r²SCAN run on Nb2W3Sn in Cmmm, fixed V2W3Sn cell finished: mean distance to the nearest neighbour = 2.708 Å, mean distance from the Nb site to its 14 nearest neighbours = 2.913 Å
HSE run on Ti2NiAl3 in R-3m finished: bulk modulus = 139 GPa
r²SCAN run on Nb2CoCu in I4/mmm finished: elastic constant C33 = 261.2 GPa, elastic constant C44 = 80.84 GPa, Poisson's ratio (Hill average) = 0.385
SevenNet-0 (machine-learned potential) run on Re2SiGe in P21 finished: volume = 14.5 Å³/atom
LDA run on Ir3B2 in Imma, -1% uniaxial strain along [001] finished: density of states within about 0.2 eV of the Fermi level = 0.364 states/eV per atom
MACE-MPA-0 (machine-learned potential) run on Ni2AuCuIn2 in P3m1 finished: elastic constant C11 = 176.2 GPa, elastic constant C12 = 101.3 GPa, elastic constant C13 = 81.77 GPa, elastic constant C33 = 150.4 GPa, elastic constant C44 = 15.27 GPa
PET-OMat-S (machine-learned potential) run on MgCu2O3 in Cmmm finished: volume = 10.6 Å³/atom; vs experiment: MgCu2O3 (Pmmn): volume = 9.94 Å³/atom (diffraction)
PET-OMat-S (machine-learned potential) run on AgAlS2 in P3m1, uniaxial [11-20] strain of -0.5% (remark: doubtful: this method may have relaxed the cell to another structure than the given one) finished: energy relative to the unstrained cell = -0.120 meV/atom, uniaxial stress, positive in tension = -0.030 GPa